DFT results

[PBEsol] SrVO3 (P2_1/m, no. 11): V/N = 14.9 Å3/atom [measured: SrVO3 (Pm-3m): volume 11.33 Å³/atom (diffraction)]
[r2SCAN] TaNb3As4Se4 (C2): formation enthalpy = -0.69 eV per atom
[HSE06] NbRh3 (Pm-3m, no. 221), substitutional Ca on the Nb site (Ca_{Nb}), 12.5% Ca: density of states within about 0.4 eV of the Fermi energy = 0.416 states/eV per atom
[r2SCAN] ordered Cs2Sr0.5Ca0.5MgBi2 (I-42m, no. 121): directionally averaged hole effective mass (harmonic mean) = 0.809 mₑ, E_mix (ref. Cs2SrMgBi2 and Cs2CaMgBi2, both P-4m2) = 0.810 meV atom⁻¹
[MS-B86bl] Sc4Ir7Ge6 (Im-3m, no. 229), substitutional Si on the Ge site (Si_{Ge}), 1 in 12: density of states within about 0.4 eV of the Fermi energy = 0.388 states/eV per atom
[r2SCAN+D3(BJ)] Ir3PtGe4 (Pm, no. 6), neutral native Ge interstitial (Ge_{i}), 32-atom cell: density of states within about 0.4 eV of the Fermi energy = 0.178 states/eV per atom
[optB88-vdW] ScHfIr2(100) slab (I4/mmm, no. 139), 6.6 Å film: WF = 4.58 eV
[r2SCAN+SOC] Ta2Ge(100) slab (Pnma, no. 62), 13.6 Å film: WF = 3.58 eV